Calculated properties

MACE-MPA-0 (machine-learned potential) run on Pb3Ga (space group P6_3/mmc, hexagonal), (0001) in-plane biaxial strain of +1% finished: strain energy Es = 0.854 meV/atom, average in-plane stress (tensile positive) = 0.458 GPa
SevenNet-l3i5 (machine-learned potential) run on YTi2S4I (space group P4/mmm) finished: V/N = 26.6 Å^3/atom
PBEsol run on In3Li (space group Pm-3m, cubic) finished: bulk modulus B0 = 41 GPa
PBE+U run on GaFeCd2O5 (space group Cc, monoclinic) finished: formation enthalpy = -1.69 eV atom⁻¹
HSE06 run on ZnGeN2 (space group P3m1, trigonal), (10-10) in-plane biaxial strain of +2.4% (remark: doubtful: the gap is so narrow that the bands may be crossed or inverted) finished: calculated lowest direct band-gap energy E_dir = 0.102 eV [expt.: unstrained ZnGeN2 (Pna21): band gap 3.2 eV (powder, diffuse reflectance at room temperature)]
PET-OMat-S (machine-learned potential) run on LaCd2Ge2 (space group P-3m1) finished: bulk modulus B0 = 56 GPa
PET-OMAD-S (machine-learned potential) run on TiVTa2Si4 (space group Pmm2, orthorhombic) finished: lowest zone-center optical phonon frequency (negative if imaginary) = 104.9 1/cm
PBE run on Ta2NiP2 (space group P63/mmc) finished: V/N = 14.6 Å^3/atom
rVV10 run on CdSn3O4 (space group P4mm, tetragonal) (remark: doubtful) finished: unit cell dimension c = 9.461 Å
HSE06@PBE run on MgZn3O4 (space group P3m1), +1% biaxial strain in the (11-20) plane finished: calculated band-gap energy = 2.92 eV [expt.: Mg0.25Zn0.75O (alloy, wurtzite, P63mc): band gap 3.8 eV (film, 300 K, optical absorption)]
WC run on ordered CdSe0.75Te0.25 (space group Cm, monoclinic) finished: V/N = 30.1 Å^3/atom
PBE run on ordered In0.25Al0.75Sb (space group Pmm2, orthorhombic), (100) in-plane biaxial strain of -2.25% (remark: doubtful) finished: average high-frequency dielectric constant = 13.75, direction-averaged n(0) = 3.708